DFT results

Task: estimate the r2SCAN meta-GGA result for Rb₂CO₃ (space group P2₁/c).
Answer: enthalpy of formation -1.88 eV atom⁻¹
In the lab, it shows a formation enthalpy of -1136 kJ/mol (298 K).

Task: estimate the BEEF-vdW, with its ensemble's spread result for Re2Al (space group I4/mmm).
Answer: enthalpy of formation -0.25 eV atom⁻¹

Task: estimate the RPBE result for Li₂Mo₂O₅(SeO₃)₂ (space group Pmn2₁).
Answer: enthalpy of formation -1.49 eV atom⁻¹

Q: What does r2SCAN meta-GGA give for Fe₂VSn (space group Fm-3m)?
A: The enthalpy of formation is 0.05 eV atom⁻¹.

Q: What does LAK give for C15 YIr₂ (space group Fd-3m)?
A: The enthalpy of formation is -0.88 eV atom⁻¹.
Experiment gives it a formation enthalpy of -178.2 kJ/mol (powder, direct synthesis calorimetry at 1473 K).

Task: estimate the PBE+D3 result for BaV₂O₆·H₂O (space group P2₁2₁2₁).
Answer: enthalpy of formation -2.24 eV atom⁻¹

Task: estimate the AM05 result for FeGe₂ (space group I4/mcm).
Answer: enthalpy of formation -0.16 eV atom⁻¹

Task: estimate the PET-OMATPES (a learned potential that was trained on r2SCAN), at its own relaxed structure and not DFT's result for Sr(OH)₂ (space group Pnma).
Answer: enthalpy of formation -1.96 eV atom⁻¹
In experiments on Sr(OH)2 (Pnma), the formation enthalpy is -959.4 kJ/mol, or -1.989 eV/atom (298 K).

Q: What does r2SCAN meta-GGA give for YNiGe3 (space group Cmmm)?
A: The enthalpy of formation is -0.61 eV atom⁻¹.

Q: What does DFT (PBEsol) give for Fe3P (space group I-4)?
A: The enthalpy of formation is -0.41 eV atom⁻¹.
In the lab, it shows a formation enthalpy of -39.1 kcal/mol, or -0.424 eV/atom (298 K).

Q: What does DFT (PBE) give for Cu₃N (space group Pm-3m)?
A: The enthalpy of formation is 0.29 eV atom⁻¹.
Measurements on it find a formation enthalpy of 74.4 kJ/mol (D0_9, 298.15 K).

Q: What does BEEF-vdW give for TlCl (space group Pm-3m)?
A: The enthalpy of formation is -1.15 eV atom⁻¹.
Experiment gives it a formation enthalpy of -204.1 kJ/mol (298 K).

Q: What does PBE0 give for CaC2 (space group I4/mmm)?
A: The enthalpy of formation is -0.03 eV atom⁻¹.
When it is measured, the formation enthalpy is -59.8 kJ/mol (C11, 298 K).

Task: estimate the HSE06+D3 result for O3-LiCoO₂.
Answer: enthalpy of formation -1.79 eV atom⁻¹
Experiment gives LiCoO2 (R-3m) a formation enthalpy of -679.6 kJ/mol (powder, 300 K).

Task: estimate the LAK result for olivine-type Cd₂GeO₄.
Answer: enthalpy of formation -1.67 eV atom⁻¹

Task: estimate the r2SCAN+rVV10 result for Co2Al5 (space group P63/mmc).
Answer: enthalpy of formation -0.40 eV atom⁻¹
Experimentally, it has a formation enthalpy of -70 kcal/mol (hexagonal).

Task: estimate the DFT (PBEsol) result for Tm2ZnS4 (space group Pnma).
Answer: enthalpy of formation -1.72 eV atom⁻¹

Q: What does DFT (PBEsol) give for Nowotny–Juza LiZnP?
A: The enthalpy of formation is -0.56 eV atom⁻¹.

Task: estimate the DFT-LDA result for corundum-type Co₄Nb₂O₉.
Answer: enthalpy of formation -1.85 eV atom⁻¹

Q: What does PBE0 give for β-HfB₂O₅?
A: The enthalpy of formation is -2.94 eV atom⁻¹.

Task: estimate the DFT (PBEsol) result for LuAu₂ (space group I4/mmm).
Answer: enthalpy of formation -0.86 eV atom⁻¹

Q: What does BEEF-vdW, with its ensemble's spread give for α-Bi2O3 (space group P21/c)?
A: The enthalpy of formation is -1.23 eV atom⁻¹.
Experiment gives it a formation enthalpy of -137.1 kcal/mol (291 K).

Task: estimate the HSE06 hybrid DFT result for Er₃Al₅O₁₂ (space group Ia-3d).
Answer: enthalpy of formation -3.44 eV atom⁻¹

Q: What does DFT (PBEsol) give for CdP₄ (space group P2₁/c)?
A: The enthalpy of formation is -0.08 eV atom⁻¹.

Q: What does SCAN give for ceria (CeO₂)?
A: The enthalpy of formation is -3.77 eV atom⁻¹.
In experiments on CeO2 (Fm-3m), the formation enthalpy is -1088.7 kJ/mol (298 K).

Task: estimate the SCAN result for BiMn₂O₅ (space group Pbam).
Answer: enthalpy of formation -1.86 eV atom⁻¹

Q: What does r2SCAN, corrected for spin-orbit coupling give for Li₂Pt₃B (space group P4₃32)?
A: The enthalpy of formation is -0.58 eV atom⁻¹.

Q: What does r2SCAN+D4 give for AlB2-type HfB2 (space group P6/mmm)?
A: The enthalpy of formation is -1.10 eV atom⁻¹.
When HfB2 (P6/mmm) is measured, the formation enthalpy is -336.6 kJ/mol (hexagonal, 298 K).

Task: estimate the LAK result for NH₄Cl (space group P-43m).
Answer: enthalpy of formation -0.71 eV atom⁻¹
As measured, NH4Cl (sal ammoniac, Pm-3m) has a formation enthalpy of -75.15 kcal/mol.

Q: What does optB86b-vdW give for Pb₄V₂O₄(Se₂O₅)(SeO₃)₄ (space group Fdd2)?
A: The enthalpy of formation is -1.36 eV atom⁻¹.

Task: estimate the r2SCAN+rVV10 result for Cs₃As (space group P6₃cm).
Answer: enthalpy of formation -0.47 eV atom⁻¹

Q: What does DFT (PBEsol) give for NbI₅ (space group P-1)?
A: The enthalpy of formation is -0.42 eV atom⁻¹.
Experiment gives NbI5 (phase not stated) a formation enthalpy of -64.7 kcal/mol (298 K).